DFT results

Q: What does revTPSS give for orthorhombic PtNi₃Si₄ in No. 26?
A: The density of electronic states g(E) within roughly 0.4 eV on either side of the Fermi level is 0.290 states/eV per atom.

Task: estimate the LDA result for PtSSe in P3m1 (P3m1 order with 60% unlike pairs).
Answer: density of electronic states g(E) within roughly 0.4 eV on either side of the Fermi level 0.213 states/eV per atom

Task: estimate the LDA+U result for tetragonal CaSnZnO₃ in No. 99.
Answer: density of electronic states g(E) within roughly 0.4 eV on either side of the Fermi level 0.050 states/eV per atom

Q: What does PBE give for trigonal IrNi₇Si₄ in No. 164?
A: The density of electronic states g(E) within roughly 0.4 eV on either side of the Fermi level is 0.516 states/eV per atom.

Task: estimate the WC result for Ti2GaAl in Pmm2 (+3% uniaxial strain along [100]).
Answer: density of electronic states g(E) within roughly 0.4 eV on either side of the Fermi level 0.777 states/eV per atom

Q: What does r2SCAN+rVV10 give for W2Mo2Se3Te5 in Pm (+1.5% uniaxial strain along [010], other dimensions held)?
A: The density of electronic states g(E) within roughly 0.4 eV on either side of the Fermi level is 0.269 states/eV per atom, the strain energy is 2.251 meV atom⁻¹ and the σ_uniaxial (tensile > 0) is 1.915 GPa.

Task: estimate the PBEsol result for Zr3TiN2 in Pm.
Answer: density of electronic states g(E) within roughly 0.4 eV on either side of the Fermi level 0.540 states/eV per atom

Task: estimate the LDA result for IrO2 in Pa-3.
Answer: density of electronic states g(E) within roughly 0.4 eV on either side of the Fermi level 0.618 states/eV per atom

Q: What does PBE+D3(BJ) give for trigonal Pb₆C₅Ge in No. 157?
A: The density of electronic states g(E) within roughly 0.4 eV on either side of the Fermi level is 0.072 states/eV per atom.

Task: estimate the LDA result for orthorhombic TaW₃O₈ in No. 47 (-2.25% biaxial strain parallel to (100)).
Answer: density of electronic states g(E) within roughly 0.4 eV on either side of the Fermi level 0.424 states/eV per atom

Q: What does r2SCAN+rVV10 give for trigonal NbWMo₂Se₈ in No. 156 (at 6 GPa) (remark: doubtful)?
A: The density of electronic states g(E) within roughly 0.4 eV on either side of the Fermi level is 0.201 states/eV per atom.

Q: What does PBEsol give for monoclinic ordered PtGe₀.₁₂₅Si₀.₈₇₅ in No. 6?
A: The density of electronic states g(E) within roughly 0.4 eV on either side of the Fermi level is 0.250 states/eV per atom.

Q: What does PBEsol give for tetragonal Na₈IrPtO₈ in No. 83 (ε_[110] = +1.2%, uniaxial) (remark: doubtful: a missing or small moment may come from starting with too little spin, or none)?
A: The density of electronic states g(E) within roughly 0.4 eV on either side of the Fermi level is 0.769 states/eV per atom.

Task: estimate the LDA result for cubic Cu₃As (ε_[001] = -0.75%, uniaxial).
Answer: density of electronic states g(E) within roughly 0.4 eV on either side of the Fermi level 0.246 states/eV per atom, strain energy 0.264 meV atom⁻¹ and σ_uniaxial (tensile > 0) -0.761 GPa

Task: estimate the PBE result for orthorhombic WVO₄ in No. 51 (ε_[100] = +1%, uniaxial).
Answer: density of electronic states g(E) within roughly 0.4 eV on either side of the Fermi level 0.514 states/eV per atom, spin polarisation of the electronic states near the Fermi level 30.49 %, max. atomic spin moment ms 1.407 Bohr magnetons, strain energy 0.162 meV atom⁻¹ and σ_uniaxial (tensile > 0) 0.307 GPa

Task: estimate the PBEsol result for rhombohedral HgMnSSe in No. 160.
Answer: density of electronic states g(E) within roughly 0.4 eV on either side of the Fermi level 0.434 states/eV per atom and max. atomic spin moment ms 2.467 Bohr magnetons

Q: What does r2SCAN give for ThWB4 in Cmmm?
A: The density of electronic states g(E) within roughly 0.4 eV on either side of the Fermi level is 0.296 states/eV per atom, the Voigt–Reuss–Hill shear modulus is 201.9 GPa, the Hill-averaged Young's modulus is 471.1 GPa, the VRH Poisson's ratio is 0.167, the longitudinal wave velocity of the polycrystalline aggregate is 6.720 km/s and the vt (polycrystal) is 4.250 km/s.

Task: estimate the PBEsol result for hexagonal TaWCN in No. 174.
Answer: density of electronic states g(E) within roughly 0.4 eV on either side of the Fermi level 0.152 states/eV per atom

Q: What does PBE give for monoclinic RuIr₃O₈ in No. 12?
A: The density of electronic states g(E) within roughly 0.4 eV on either side of the Fermi level is 0.471 states/eV per atom.

Task: estimate the PBEsol result for orthorhombic ordered NbTi₃Si₃.₅Ge₀.₅ in No. 47.
Answer: density of electronic states g(E) within roughly 0.4 eV on either side of the Fermi level 0.601 states/eV per atom

Task: estimate the PBE+D3(BJ) result for monoclinic W₃VS₂Se₆ in No. 6 (remark: doubtful).
Answer: density of electronic states g(E) within roughly 0.4 eV on either side of the Fermi level 0.272 states/eV per atom

Q: What does LDA give for tetragonal Mn2Sb in P4/nmm (-1.6% biaxial strain in the (001) plane)?
A: The density of electronic states g(E) within roughly 0.4 eV on either side of the Fermi level is 0.928 states/eV per atom and the max. atomic spin moment ms is 2.937 Bohr magnetons.
When unstrained Mn2Sb (P4/nmm) is measured, the ordered moment is 2.13 μB (single crystal, for Mn, single-crystal neutron diffraction extrapolated to 0 K).

Q: What does GFN1-xTB (tight binding) give for rhombohedral Nb₃MoS₈ in No. 160?
A: The density of electronic states g(E) within roughly 0.4 eV on either side of the Fermi level is 0.721 states/eV per atom.

Q: What does PBE give for trigonal NbSi₂C₃ in No. 156 (-3.6% biaxial strain parallel to (112̄0))?
A: The density of electronic states g(E) within roughly 0.4 eV on either side of the Fermi level is 0.278 states/eV per atom, the strain energy is 42.74 meV atom⁻¹ and the average of the two in-plane principal stresses (tension taken as positive) is -16.42 GPa.

Q: What does PBEsol give for a sheet of NiO?
A: The density of electronic states g(E) within roughly 0.4 eV on either side of the Fermi level is 0.895 states/eV per atom, the spin polarisation of the electronic states near the Fermi level is -40.26 % and the max. atomic spin moment ms is 0.828 Bohr magnetons.

Task: estimate the rev-vdW-DF2 result for TaW2MoS8 in Pmm2 (-3% uniaxial strain along [100]).
Answer: density of electronic states g(E) within roughly 0.4 eV on either side of the Fermi level 0.283 states/eV per atom, strain energy 12.04 meV atom⁻¹ and σ_uniaxial (tensile > 0) -7.106 GPa

Q: What does PBE+D3(BJ) give for In2SbBi in P4mm (+2.25% biaxial strain in the (001) plane, other dimensions held) (remark: doubtful)?
A: The density of electronic states g(E) within roughly 0.4 eV on either side of the Fermi level is 0.333 states/eV per atom.

Q: What does r2SCAN give for hexagonal Mo₂Ni₃P in No. 194?
A: The density of electronic states g(E) within roughly 0.4 eV on either side of the Fermi level is 0.805 states/eV per atom.

Task: estimate the PBEsol result for tetragonal SiZrTa₂O₈ in No. 115.
Answer: density of electronic states g(E) within roughly 0.4 eV on either side of the Fermi level 0.377 states/eV per atom

Q: What does revPBE give for TaNbVN3 in P3m1 (at 2 GPa)?
A: The density of electronic states g(E) within roughly 0.4 eV on either side of the Fermi level is 0.298 states/eV per atom.

Task: estimate the r2SCAN result for orthorhombic LaMnO₃ in No. 62 (+0.8% biaxial strain parallel to (001)).
Answer: density of electronic states g(E) within roughly 0.4 eV on either side of the Fermi level 0.114 states/eV per atom, spin polarisation of the electronic states near the Fermi level 99.97 %, max. atomic spin moment ms 3.770 Bohr magnetons, strain energy 0.933 meV atom⁻¹ and average of the two in-plane principal stresses (tension taken as positive) 1.877 GPa
In experiments on unstrained LaMnO3 (Pnma), the ordered moment is 3.7 μB (for Mn).

Q: What does revPBE give for cubic MgCr₄O₈ in No. 216 (remark: doubtful)?
A: The density of electronic states g(E) within roughly 0.4 eV on either side of the Fermi level is 0.510 states/eV per atom and the spin polarisation of the electronic states near the Fermi level is 99.97 %.